bcc Tl: theory against experiment

Lattice constant a
- calculated, PBE: 3.974 Å
- calculated, PBEsol: 3.851 Å
- expt.: 3.882 Å (β, bcc, phase stable above 230 C)

C44
- calculated, PET-MAD-S 1.6 (machine-learned potential): 4.99 GPa
- calculated, vdW-DF-cx: 13 GPa
- calculated, r2SCAN+rVV10: 11.44 GPa
- calculated, rev-vdW-DF2: 11.82 GPa
- calculated, MACE-MPA-0 (machine-learned potential): 5.64 GPa
- calculated, PET-OMat-S (machine-learned potential): 2.95 GPa
- calculated, PBEsol: 13.02 GPa
- calculated, PBE: 9.67 GPa
- calculated, PET-OMAD-S (machine-learned potential): 13.38 GPa
- calculated, r2SCAN: 9.31 GPa
- calculated, LDA: 13.47 GPa
- expt.: 12 GPa (at 523 K, by inelastic neutron scattering)

C12
- calculated, LDA: 41.51 GPa
- calculated, MACE-MPA-0 (machine-learned potential): 20.18 GPa
- calculated, vdW-DF-cx: 34.09 GPa
- calculated, r2SCAN+rVV10: 33.22 GPa
- calculated, PET-OMAD-S (machine-learned potential): 33.12 GPa
- calculated, PBEsol: 34.62 GPa
- calculated, r2SCAN: 30 GPa
- calculated, PET-MAD-S 1.6 (machine-learned potential): 26.27 GPa
- calculated, PET-OMat-S (machine-learned potential): 23.07 GPa
- calculated, PBE: 24.51 GPa
- calculated, rev-vdW-DF2: 28.31 GPa
- expt.: 39 GPa (at 523 K, by inelastic neutron scattering)